In₃CuTl₂S₆ (space group R3m) / DFT (r2SCAN) (remark: without LO-TO splitting) / highest zone-center phonon: 363 cm⁻¹
WOBr3 (space group P42nm) / hybrid DFT (HSE06) / theoretical band gap: 1.27 eV
CuKSe (space group P6₃/mmc) / DFT (r2SCAN) (remark: without LO-TO splitting) / highest zone-center phonon: 189 cm⁻¹
TaCo₂CsSe₆ (space group C2), spin polarization neglected / DFT (r2SCAN) / volume: 27.8 Å³ per atom
PdV₄Nb₃ (space group Im-3m) / r²SCAN+rVV10 / volume: 15.2 Å³ per atom
CaGeN (space group P4/nmm), wavelength: 550, thickness: 20 / r²SCAN+rVV10, from the optical spectrum / plasma energy of the free electrons: 5.63 eV
Pb₃IBrF₄ (space group I4mm) / DD-r²SCANH with spin-orbit coupling / excess of the least direct gap over the band gap by DD-r2SCANH: 0.15 eV
Rb2TlAsI6 (space group R-3) / r²SCAN+rVV10 / theoretical band gap: 1.35 eV
SnPbNa₂O₃ (space group R3) / DFT (r2SCAN) / magnetic moment: 0.00 μB per atom
AlIBr₄Cl₄ (space group P1) / rev-vdW-DF2 / magnetic moment: 0.00 μB per atom
HgLuSeBr (space group Cmcm) / r²SCAN+D4 / holes' least distance to the next band, among the states near their edge: 0.36 eV / hole mass in the lightest direction: 0.26 mₑ / holes' distance to the next band at their edge: 1.12 eV / ratio of the heaviest to the lightest electron mass within the layers: 2.8 / electron mass in the lightest direction within the layers: 0.46 mₑ
CsRbPtC2 (space group P-3m1) / r²SCAN+rVV10 / density: 5.34 g/cm³ / energy above competing phases: 8 meV/atom / cohesive energy: 4.76 eV/atom
PdFeLa₂O₆ (space group C2/m) / DFT (r2SCAN) / theoretical least direct gap: 0.41 eV
TeO₂ (space group I4₁/a) / DFT (r2SCAN) / electronic permittivity by r2SCAN: 4.31; vs experiment: TeO2 (alpha, tetragonal paratellurite, P41212): electronic permittivity 5.38 (single crystal, along c, 300 K, FT-IR reflectance)
ScS₂CN (space group P2₁/m) / DFT (LDA) / formation energy: -0.85 eV per atom
MoNa₃O₃F₃ (space group R3) / r²SCAN, an upper bound / depth of the polar well: 357.4 meV per atom / barrier to reversing the polarisation: 357.4 meV per atom
HfReN (space group P4/nmm) / DFT (r2SCAN) / volume: 12.7 Å³ per atom
CuCrSe2 (space group R3m) / DFT (r2SCAN) / density: 5.95 g/cm³ / energy above competing phases: 37 meV/atom / cohesive energy: 3.69 eV/atom
BiRbO₂ (space group Ima2) / hybrid DFT (HSE06) / theoretical band gap: 2.68 eV
K₃LuB₂O₆ (space group Pnnm) / DFT (r2SCAN) / volume: 14.3 Å³ per atom
RbSbSe₂ (space group P-1) / r²SCAN+rVV10 / formation energy: -0.80 eV per atom
Cu₂Mg₂GeSi (space group P4/nmm) / DFT (r2SCAN) / resistivity at 300 K of a square wire 8 nm wide in r2SCAN: 18.7 μΩ cm
spinel Co₂MgO₄ / r²SCAN+U / volume: 9.4 Å³ per atom
(PCl4)(TeCl5) (space group P4/n) / r²SCAN+D4 / theoretical Kane energy of the transition across the least direct gap: 0.00 eV
Ta₂MgBaO₆ (space group Fm-3m), wavelength: 633, thickness: 200 / PBEsol, from the optical spectrum / plasma energy of the free electrons: 5.07 eV
SnHg₂Na₂Sb (space group P-6m2) / DFT (r2SCAN) / density: 7.45 g/cm³ / energy above competing phases: 82 meV/atom / cohesive energy: 1.70 eV/atom / states at Fermi level: 0.35 per eV per atom
NaBO2 (space group P63/m) / r²SCAN, of the electrons alone, at long wavelengths / refractive index: 1.458 / birefringence: 0.123; vs experiment: NaBO2 (R-3c): refractive index 1.57 (at 589 nm, middle principal value)
FeAsTe (space group P21/c) / DFT (r2SCAN) / share of the lattice thermal conductivity that is tunnelling between modes at 300 K by the Boltzmann equation in r2SCAN: 1 % / ratio of the best direction's lattice thermal conductivity to the worst's at 300 K by the Boltzmann equation in r2SCAN: 1.29 / lattice thermal conductivity in its worst direction at 300 K by the Boltzmann equation in r2SCAN: 15.15 W/(m K) / mean width of the phonons, as a share of their frequency, at 300 K by the Boltzmann equation in r2SCAN: 0.3 % / lattice thermal conductivity in its best direction at 300 K by the Boltzmann equation in r2SCAN: 19.61 W/(m K) / free path beyond which half of the heat is carried at 300 K by the Boltzmann equation in r2SCAN: 94.1 nm
LaLiOTe (space group P4/nmm) / DFT (r2SCAN) / volume: 21.7 Å³ per atom
Al₄Ni₃Mo (space group Im-3m) / a learned potential, at 300 K with vibrations, on a structure that the potential relaxed and DFT didn't / volume at 300 K with vibrations by a learned potential: 12.94 Å³ per atom
CrLi₂O₃ (space group C2/m) / r²SCAN+U / density: 3.77 g/cm³ / energy above competing phases: 18 meV/atom
NbGeSb (space group P4/nmm) / DFT (r2SCAN) / density: 8.31 g/cm³ / energy above competing phases: -47 meV/atom / cohesive energy: 4.66 eV/atom / states at Fermi level: 0.23 per eV per atom